Simulation summary

According to PBE+D3(BJ), a (001)-oriented surface of ordered Sn₀.₅Ge₀.₅O₂ (P-42₁m, No. 113) (12.2 Å thick) (remark: doubtful: the gap is so narrow that the bands may be crossed or inverted) has a theoretical band gap of 0.1 eV. According to HSE06@PBE, matlockite-type BaFCl (P4/nmm, No. 129) has a theoretical band gap of 6.9 eV. According to HSE06, a (11-20)-oriented surface of wurtzite GaAs (8.0 Å thick) has a theoretical band gap of 2.1 eV. As measured, bulk GaAs (F-43m) has a band gap of 1.43 eV (bulk). At the r²SCAN+D3(BJ) level, a nanosheet of MoSSe (P3m1, No. 156) (N = 3 layers) shows a theoretical band gap of 1.0 eV. Experiment gives MoSSe (P3m1) a band gap of 1.96 eV (film, 1 layer, 13 K, scanning tunnelling spectroscopy). At the HSE06 level, a (11-20)-oriented surface of ordered Cd₀.₅Zn₀.₅S₀.₅Se₀.₅ (R3m, No. 160) (8.1 Å thick) shows a theoretical band gap of 2.9 eV. Experiment gives Cd0.5Zn0.5S0.5Se0.5 (wurtzite, P63mc) a band gap of 2.45 eV (film, 300 K, optical transmission). According to HSE06, Bi₂Te₃ (R-3m, No. 166) has a theoretical band gap of 0.6 eV. Experimentally, it has a band gap of 0.15 eV (rhombohedral tetradymite, spectroscopy). According to GW (G0W0@PBEsol), InAlO₃ (R32, No. 155) has a theoretical band gap of 4.3 eV. At the PBEsol level, WS₂ (P6₃/mmc, No. 194) shows a theoretical band gap of 0.8 eV. Measurements on it find a band gap of 1.4 eV (indirect, bulk). According to r²SCAN+rVV10, a (10-10)-oriented surface of WZ InAs (3.7 Å thick) has a theoretical band gap of 1.7 eV. Experimentally, InAs (wurtzite, P63mc) has a band gap of 0.44 eV (nanostructure, 300 K, polarized photocurrent spectroscopy). According to HSEsol, a nanosheet of As₂Se₂S has a theoretical band gap of 2.7 eV. According to PBE, a slab model of the (100) surface of AgAl₃ (~10 Å slab cut parallel to the {111} planes of the cubic parent structure) has a theoretical band gap of 0.0 eV. According to PBE, a (11-20)-oriented surface of ScAlO₃ (R3c, No. 161) (5.0 Å thick) has a theoretical band gap of 4.1 eV. According to PBE, a (11-20)-oriented surface of hcp Al (10.0 Å thick) has a theoretical band gap of 0.0 eV. When bulk Al (Fm-3m) is measured, the band gap is 0 eV (a metal, no gap). According to PBE, a (111)-oriented surface of K2PtCl6-type Rb₂TiCl₆ (17.7 Å thick) has a theoretical band gap of 2.2 eV. At the LDA level, a (010)-oriented surface of Ga₃PAs₂ (Imm2, No. 44) (6.0 Å thick) shows a theoretical band gap of 0.4 eV. According to HSE06, ilmenite NaNbO₃ has a theoretical band gap of 5.7 eV. When NaNbO3 (Pbcm) is measured, the band gap is 3.4 eV (photoconductivity). According to PBE, a (010)-oriented surface of ordered Mg₀.₄Cd₀.₆Se₀.₂Te₀.₈ (Cm, No. 8) (9.2 Å thick) has a theoretical band gap of 1.8 eV. At the HSE06@PBE level, a (010)-oriented surface of SiO₂ (Pna2₁, No. 33) (10.6 Å thick) shows a theoretical band gap of 5.7 eV. When bulk SiO2 (α-quartz, P3121) is measured, the band gap is 8.9 eV. According to PBEsol, a (010)-oriented surface of CdP₄ (P2₁/c, No. 14) (5.1 Å thick) (remark: doubtful: the cells may differ in a second way, such as a distortion that only some of them made, so their differences needn't come from the stated change) has a theoretical band gap of 0.2 eV. As measured, bulk CdP4 (P21/c) has a band gap of 0.91 eV. According to PBE, the (010) surface of SnGe2Te3 (Cm) (8.6 Å film) has a theoretical band gap of 0.7 eV. At the r²SCAN+rVV10 level, a (110)-oriented surface of ordered Zr₀.₅Ti₀.₅GeSi (F222, No. 22) (6.5 Å thick) shows a theoretical band gap of 0.0 eV. At the PBEsol level, KBa₃ (Fm-3m, No. 225) shows a theoretical band gap of 0.0 eV. According to PBE, a (11-20)-oriented surface of SrLa (P-6m2, No. 187) (9.6 Å thick) has a theoretical band gap of 0.0 eV. At the PBEsol level, a slab model of the (001) surface of TeO₂ (film thickness ~9 Å) shows a theoretical band gap of 2.4 eV. At the HSE06 level, a (110)-oriented surface of CrTi₃ZrN₅ (I4mm, No. 107) (8.6 Å thick) shows a theoretical band gap of 0.0 eV. According to GW (G0W0@PBE), Li₃Bi (Immm, No. 71) has a theoretical band gap of 0.8 eV. In experiments on Li3Bi (Fm-3m), the band gap is 0.7 eV (thermal gap). According to LDA, a sheet of HfZrS4 (P2/m) (2 layers) has a theoretical band gap of 0.9 eV. According to PBE+SOC, SrH2 (Fm-3m) has a theoretical band gap of 0.9 eV. According to revPBE, the (11-20) surface of HgCdSTe (R3m) (4.4 Å film) has a theoretical band gap of 2.1 eV. According to PBE0@PBE, the (110) surface of MgCdTe2 (I-42d) (9.1 Å film) has a theoretical band gap of 3.4 eV. At the PBE+D3(BJ) level, a (100)-oriented surface of Cd₂ZnSe₃ (I-4m2, No. 119) (4.3 Å thick) shows a theoretical band gap of 2.2 eV. As measured, bulk Cd2ZnSe3 (alloy, P63mc) has a band gap of 1.99 eV (295 K, photoluminescence). According to PBEsol, a (101)-oriented surface of CuBi₂ (I4/mcm, No. 140) (6.6 Å thick) has a theoretical band gap of 0.0 eV.